Computed values

* monoclinic TiIrCo2Si4 (#6), at p = 4 GPa: PBEsol volume 12 Å³/atom
* GeSiO4 (I-4): LDA volume 15 Å³/atom
* 4H-SiC, relaxed from P63mc polymorph 2: Tersoff (force field) volume 10 Å³/atom; vs lab value: SiC (51-layer polytype, R3m): volume = 10.34 Å³/atom (diffraction)
* tetragonal Ru2Sn3 (#116): PBE volume 20 Å³/atom; vs lab value: volume = 18.88 Å³/atom (diffraction)
* orthorhombic K3AuH4O4 (#44): SevenNet-l3i5 (machine-learned potential) volume 14 Å³/atom
* trigonal In2GaScP4 (#156): PBEsol volume 24 Å³/atom
* tetragonal Sn2GeSi (#115), +0.5% uniaxial strain parallel to [110]: PBE volume 29 Å³/atom
* tetragonal MgCu6Zn (#123), +0.8% (110) biaxial strain: r2SCAN volume 13 Å³/atom